Calculated properties

PET-MAD-S 1.6 (machine-learned potential) gives rhombohedral ordered Cd0.2Zn0.8Se in R3m, rhombohedral an atomic volume of 23.9 Å3/atom.
DFT (PBEsol) gives hexagonal Cd6SeS5 in P-62m, hexagonal an atomic volume of 20.4 Å3/atom.
DFT (PBEsol) predicts that tetragonal GaP (gallium phosphide) in I4mm, tetragonal has an atomic volume of 17.7 Å3/atom. In the lab, GaP (F-43m) shows a volume of 20.24 Å³/atom (diffraction).
mBEEF predicts that trigonal CsPbTlCl6 (cesium lead thallium chloride) in P312, trigonal ((11-20) biaxial strain, ε = +2%) has an atomic volume of 38.4 Å3/atom.